Calculated properties

* HfGa2-type TiAl2, -1.5% biaxial strain in the (001) plane: r²SCAN strain normal to the (001) plane 0.840 %
* GeI3F in Pnma, No. 62, at 4.5 GPa: r2SCAN+D3(BJ) hole mass (harmonic mean over directions) 0.741 m_e
* LiBi2NbO6 in R3, R3 order with 67% unlike pairs: HSE12s (remark: doubtful: a label or description may not fit the structure that was computed) calculated band gap 3.65 eV
* Pt6GeSi2 in Fmmm, No. 69, +0.8% biaxial strain in the (001) plane: r²SCAN density of states within about 0.2 eV of the Fermi level 0.247 states/eV per atom, energy relative to the unstrained cell 2.609 meV/atom, mean in-plane stress, positive in tension 3.367 GPa
* AlSnO3 in P-31m, No. 162: PBEsol mean electron effective mass 0.31 electron masses
* YNiLi in Pmma, No. 51, on the lattice of YNiCu: HISS density of states within about 0.2 eV of the Fermi level 0.436 states/eV per atom
* Zn2Hg2Se3S in Pm, No. 6: r²SCAN hole mass (harmonic mean over directions) 0.157 m_e, median energy of the optical transitions 4.367 eV
* Al5GaN5As in P1, -1.2% biaxial strain in the (001) plane: HSE06 mean electron effective mass 0.27 electron masses
* TiPdAl in P63/mmc, No. 194: HSE06 bulk modulus 149 GPa
* Hf6GaAs2 in P3, No. 143: r²SCAN density 12.41 g/cm³, mean distance to the nearest neighbour 2.751 Å, lattice constant a 7.281 Å, lattice constant c 7.522 Å, mean distance from the Ga site to its 9 nearest neighbours 2.799 Å
* Mn5Al2C3 in R-3m, No. 166: r²SCAN volume 10.8 Å³ per atom
* C (carbon) in I4/mmm, No. 139: LDA volume 6.6 Å³ per atom [experimental value: C (Fd-3m): volume = 5.67 Å³/atom (293 K, diffraction)]